DFT results

When Sn5S6Te4 in P3m1 is calculated with rev-vdW-DF2, the atomic volume is 26.2 A^3/atom.
We ran LDA on Ru3WO8 in C2/m (at 5 GPa) and found that its atomic volume is 10.2 A^3/atom.
We ran r²SCAN+SOC on Ta4Mo3Ir in Pmmm (+2.4% biaxial strain in the (001) plane) and found that its atomic volume is 16.9 A^3/atom.
When Zn6MgTe7 in R3m (+1.5% biaxial strain in the (11-20) plane) is calculated with PET-OMat-S (machine-learned potential), the atomic volume is 30.8 A^3/atom.
We ran MACE-MPA-0 (machine-learned potential) on PbCdSe2 in P4/mmm and found that its atomic volume is 24.6 A^3/atom.
When C6H8I2N2Ni in P2/c is calculated with rVV10, the atomic volume is 13.7 A^3/atom.
We ran PBEsol on In2Ni2Co2CdMg in P-4m2 (at 2 GPa) and found that its atomic volume is 14.1 A^3/atom.
We ran PBEsol on TiNb4C4 in I4/m (-1% uniaxial strain along [110]) and found that its atomic volume is 11.9 A^3/atom.
We ran r2SCAN on InBiF6 in R-3 and found that its atomic volume is 16.5 A^3/atom.
We ran PBEsol on ikunolite (Bi4S3) in R-3m and found that its atomic volume is 27.4 A^3/atom. As measured, it has a volume of 27.83 Å³/atom (diffraction).
We ran EAM (force field) on NiCoFe2 in P4/mmm (-1.5% biaxial strain in the (110) plane) (remark: doubtful: it relaxed to a cell whose proportions differ from the given one's by over 8%) and found that its atomic volume is 11.2 A^3/atom.
We ran rVV10 on C4H6N4O3Se2 in P-1 and found that its atomic volume is 11.3 A^3/atom.
We ran MACE-MPA-0 (machine-learned potential) on rutile VO2 in P4_2/mnm (+0.75% uniaxial strain along [110]) and found that its atomic volume is 10.4 A^3/atom. Experimentally, unstrained VO2 (P42/mnm) has a volume of 9.77 Å³/atom (diffraction).
When Pt3Ti2 in Cmcm (+1.6% uniaxial strain along [001]) is calculated with PET-MAD-S 1.6 (machine-learned potential), the atomic volume is 15.8 A^3/atom.
We ran PBEsol on inverse perovskite Sr3GeO in Pnma and found that its atomic volume is 25.2 A^3/atom. Experimentally, it has a volume of 25.73 Å³/atom (diffraction).
We ran PBEsol on Al2Ga2NAs3 in P-4m2 (+2.25% biaxial strain in the (001) plane) and found that its atomic volume is 19.9 A^3/atom.
We ran HSE06+D3 on Al2TeSe in P-6m2 and found that its atomic volume is 28.4 A^3/atom.
When Sn2CrTi5O in Cm is calculated with r2SCAN, the atomic volume is 15.4 A^3/atom.
When In3B5N6As2 in Pmm2 is calculated with rev-vdW-DF2, the atomic volume is 16.4 A^3/atom.
We ran PBEsol on La5CSe4 in I4 and found that its atomic volume is 26.1 A^3/atom.
We ran r2SCAN on Mo7W5 in P2/m and found that its atomic volume is 15.8 A^3/atom.
When InCuAu4 in F-43m is calculated with PBEsol, the atomic volume is 18.6 A^3/atom.
We ran vdW-DF2 on PbGe3SSe3 in Cm (-1.5% uniaxial strain along [010]) and found that its atomic volume is 28.7 A^3/atom.
We ran PBEsol on Mg3PN3 in P6_3/mmc and found that its atomic volume is 13.0 A^3/atom.
We ran PET-MAD-S 1.6 (machine-learned potential) on Fe2Mg2Ge2N in C2/m (+1% biaxial strain in the (010) plane) and found that its atomic volume is 14.2 A^3/atom.
When InB6N4P3 in Imm2 is calculated with PET-OMat-S (machine-learned potential), the atomic volume is 9.5 A^3/atom.
When Ni10Mn in C2/m is calculated with SevenNet-0 (machine-learned potential), the atomic volume is 10.9 A^3/atom.
When Ga8Se5S3 in P3m1 (at 2 GPa) is calculated with MACE-MPA-0+D3(BJ) (machine-learned potential), the atomic volume is 22.7 A^3/atom.
When Au2CuSb4 in R-3m is calculated with HISS, the atomic volume is 24.0 A^3/atom.
When MgZnSiAl2 in I4mm is calculated with SevenNet-0 (machine-learned potential), the atomic volume is 17.9 A^3/atom.
We ran MACE-MPA-0 (machine-learned potential) on Mn2S3 in R-3c and found that its atomic volume is 16.3 A^3/atom.
We ran PBEsol on AlCuSe2 in R3m and found that its atomic volume is 21.4 A^3/atom. Experiment gives AlCuSe2 (I-42d) a volume of 21.54 Å³/atom (diffraction).